Calculated properties

At the PBE level, the Lu-Pt-Cu compound LuPt₂Cu (Fm3̄m) shows a density of 15.33 g/cm³, an energy relative to the most stable decomposition products of 129 meV/atom, an atomization energy per atom of 5.40 eV per atom and a DOS at the Fermi level of 0.54 per eV per atom.
At the r2SCAN+rVV10 level, potassium zinc arsenide (KZn₂As₂) (I4/mmm) shows an atomic volume of 22.6 Å^3/atom.
According to r²SCAN, O3-potassium chromium disulfide has a net magnetic moment per magnetic atom with unconstrained spin directions of 3.00 μB.
At the HSE06, on r2SCAN+rVV10's cells level, cubic perovskite rubidium germanium chloride shows a pressure derivative of the HSE06 energy gap of -214.0 meV per GPa.
According to r²SCAN, LuNi4Bi (F-43m) has a net spin moment of 0.28 μB per atom.
At the r²SCAN level, ZrMo₂O₈ (zirconium molybdate) (P3̄m1) shows an atomic volume of 16.7 Å^3/atom. In the lab, ZrMo2O8 (C2/c) shows a volume of 13.00 Å³/atom (diffraction).
At the PBE level, Ac₂GeCl₂ (P3̄m1) shows a net spin moment of 0.00 μB per atom.
At the r2SCAN+rVV10 level, K2CuCl4·2H2O (P42/mnm) (remark: the magnetic order is undecided) shows a highest magnetic moment on any atom of 0.67 μB and a magnetization of 0.06 T.
According to r²SCAN, K₂ReI₆ (potassium hexaiodorhenate) (P2₁/c) has a highest magnetic moment on any atom of 2.15 μB, a magnetization of 0.00 T and a lowest energy among non-FM spin configurations, referenced to FM of -10 meV per magnetic atom.
At the PBE level, silver manganese chromium telluride (AgMnCrTe₄) (Imma) shows a highest magnetic moment on any atom of 3.46 μB, a magnetization of 0.37 T, a spin polarization ratio at the Fermi energy (absolute value) of 68 % and a lowest energy among non-FM spin configurations, referenced to FM of 39 meV per magnetic atom.
At the G0W0 from r2SCAN, before the exciton level, Li2CuGaP2 (P-4m2) shows a one-shot GW bandgap before subtracting the exciton binding energy of 1.22 eV.
According to r²SCAN, Sr₃GeO₅ (I4cm) has an ε_elec from r2SCAN of 3.42.
According to optB86b-vdW, ErCl₃ (erbium chloride) (C2/m) has a density of 3.91 g/cm³ and an energy relative to the most stable decomposition products of 17 meV/atom. In experiments on ErCl3 (C2/m), the density is 3.77 g/cm³.
According to r²SCAN, titanium chromium hydride (TiCr₂H₆) (Immm) (NSP calculation) has a density of 4.81 g/cm³, an atomization energy per atom of 2.92 eV per atom and a DOS at the Fermi level of 0.65 per eV per atom.
At the PBE level, the Ti-Co-Cu-Al compound Ti₂CoCu₃Al₂ (Pn3̄m) shows a ΔHf of -0.36 eV per atom.
At the DFT (HSE06) level, gaspéite (nickel carbonate) shows a bandgap of the HSE06 calculation used as input to G0W0 of 5.40 eV.
According to r²SCAN, the (110) face of Y-Al compound Y₃Al (Pm3̄m) has a surface energy of 1.08 J/m^2.
At the r²SCAN level, SrCaGa2Al2 (P-6m2) shows a G of 33 GPa and a Young's modulus of 80 GPa.
According to r²SCAN, magnesium nickel iron telluride (MgNiFe₂Te₄) (I4̄2m) has an atomic volume of 27.6 Å^3/atom.
At the r2SCAN+U level, lithium cobalt iron fluoride (Li₃CoFe₅F₁₈) (P321) shows a net spin moment of 0.74 μB per atom.
At the r²SCAN level, the Sc-Tc-Pt compound Sc₂TcPt (Fm3̄m) shows an atomic volume of 16.9 Å^3/atom.
At the r2SCAN+U level, strontium cobalt oxide (Sr₃CoO₅) (P3̄) shows a net spin moment of 0.00 μB per atom.
According to HSE06, Sr6Lu17AgO32 (Pm) has a ΔHf of -3.36 eV per atom.
According to r²SCAN, YSbTe (Pnma) has a theoretical smallest direct gap of 0.84 eV.
At the r²SCAN level, Ra3BaO4 (P-6m2) shows a static dielectric constant ε0 of 36.5.
According to r²SCAN, MnFe₂Sn₂O₇(OH)₃ (Pmn2₁) has a net spin moment of 0.00 μB per atom.
According to PBE, cesium potassium bismuth arsenide (Cs₃K₃BiAs) (P6̄m2) has a density of 3.33 g/cm³, an energy relative to the most stable decomposition products of 38 meV/atom, an atomization energy per atom of 1.59 eV per atom and a DOS at the Fermi level of 0.07 per eV per atom.
According to r²SCAN, ferroelectric cesium dihydrogen phosphate has a ΔHf of -1.96 eV per atom. As measured, CsH2PO4 (P21/m) has a formation enthalpy of -374 kcal/mol (298 K).
According to r2SCAN+rVV10, LuF₃ (lutetium fluoride) (P6₃/m) has a density of 7.77 g/cm³ and an atomization energy per atom of 6.24 eV per atom. When LuF3 (orthorhombic, Pnma) is measured, the density is 8.3 g/cm³ (298 K).
At the r²SCAN level, KAl(CO₃)₂ (R3̄m) (NSP calculation) shows a G of 39 GPa and a Young's modulus of 100 GPa.
At the r²SCAN level, monoclinic lithium metaborate shows a ΔHf of -2.55 eV per atom. Measurements on it find a formation enthalpy of -1019.2 kJ/mol (298.15 K).
At the r2SCAN+U level, KMnF4 (Cmc21) shows a ΔHf of -2.93 eV per atom.